In the lab, SiC (3-layer polytype, F-43m) shows a highest zone-centre phonon of 795 cm⁻¹ (Raman). We ran PET-OMAD-S (machine-learned potential) on 6H-SiC in P63mc (remark: without LO-TO splitting) and found that its top zone-centre optical mode is 910 1/cm.

We ran GGA-PBE on ordered Rb₀.₇₅K₀.₂₅Cl in Pm3̄m and found that its me* is 0.44 m0.

We ran MACE-MPA-0 (machine-learned potential) on Ni3CuIn2 in P-6m2 and found that its ΔEf is -0.05 eV atom⁻¹.

We ran PET-OMat-S (machine-learned potential) on HfRuPdSi₂ in I4̄m2 and found that its modulus of rigidity (Hill average) is 83.64 GPa, its Young's modulus (Voigt–Reuss–Hill average) is 217.3 GPa, its elastic constant C11 is 268.6 GPa, its elastic constant C12 is 155.0 GPa, its elastic constant C13 is 112.8 GPa and its elastic constant C33 is 327.2 GPa.

Experiment gives unstrained Ta2C (P-3m1) a resistivity of 49 μΩ cm (293 K). We ran GGA-PBEsol on alpha-Ta₂C in P3̄m1 ([0001] axis strained uniaxially by +2%) and found that its ab-plane electron-phonon resistivity at 300 K is 16.55 μΩ-cm, its ρc (phonon-limited, 300 K) is 14.06 μΩ-cm, its e-ph coupling constant is 0.180 and its electronic mean free path at T = 300 K is 17.29 nm.

We ran PBEsol on HSE06 bands+SOC on antifluorite Li₂Se and found that its one-third of the trace of the electron mobility tensor at 300 K is 118.8 cm²/(V s), its average electron mobility μe parallel to the strain plane at 300 K is 118.8 cm²/(V s), its μe at 300 K (⊥ strained plane) is 118.9 cm²/(V s), its μh (300 K, directional average) is 28.73 cm²/(V s), its mean in-plane hole mobility at 300 K (plane of strain) is 28.73 cm²/(V s) and its mobility of holes along the normal to the strained plane at T = 300 K is 28.73 cm²/(V s).

When MgPdSb in F-43m (on the lattice of MgNiSb) is calculated with WC, the mean density of states in a window of roughly ±0.2 eV centred on EF is 0.357 states/eV per atom and the ⟨vF⟩ is 9.039 10⁵ m/s.

When BaMg₄ in I4/mmm is calculated with GGA-PBEsol, the mean density of states in a window of roughly ±0.2 eV centred on EF is 0.843 states/eV per atom, the elastic constant C11 is 21.20 GPa, the elastic constant C12 is 26.60 GPa, the elastic constant C13 is 23.77 GPa, the elastic constant C33 is 38.26 GPa and the elastic constant C44 is 15.58 GPa.

When NbWSi₄ in P4/mmm (with the lattice vectors of VWSi₄) is calculated with GGA-PBEsol, the intrinsic resistivity at 300 K is 12.8 μΩ-cm.

In the lab, unstrained ZnS (zinc blende, F-43m) shows a band gap of 3.7 eV. When zinc-blende ZnS in F4̄3m ([110] axis strained uniaxially by -1%) is calculated with r²SCAN, the calculated bandgap is 2.69 eV.

We ran GGA-PBEsol on IrRh₃Al₄ in Im3̄m and found that its isotropic aggregate VP is 6.130 km/s, its isotropic aggregate VS is 3.291 km/s and its Debye temperature from elastic constants is 463.0 K.

We ran PET-MAD-S 1.6 (machine-learned potential) on SnSi3 in P3m1 (-2% biaxial strain in the (0001) plane) and found that its total energy per atom referenced to zero strain is 9.793 meV per atom and its mean in-plane normal stress in the tension-positive convention is -3.411 GPa.

When ZrCu in P4/nmm is calculated with PW91+SOC, the calculated bandgap is 0.00 eV.

We ran GLLB-SC on TiSi₂C₃ in I4̄m2 (+3% (001) biaxial strain, out-of-plane dimension fixed) and found that its hole effective mass (harmonic mean over directions) is 0.788 m0.

When CdCN2 in R-3m is calculated with GGA-PBEsol (remark: doubtful), the mean phonon thermal conductivity κph at a temperature of 300 K is 6.210 W m-1 K-1 and the lattice thermal conductivity in the c direction at 300 K is 7.856 W m-1 K-1.

Experiment gives BeSe (F-43m) a highest zone-centre phonon of 501 cm⁻¹ (film, Raman scattering). When zinc-blende BeSe (under 5 GPa pressure) is calculated with GGA-PBEsol (remark: without LO-TO splitting), the top zone-centre optical mode is 551 1/cm.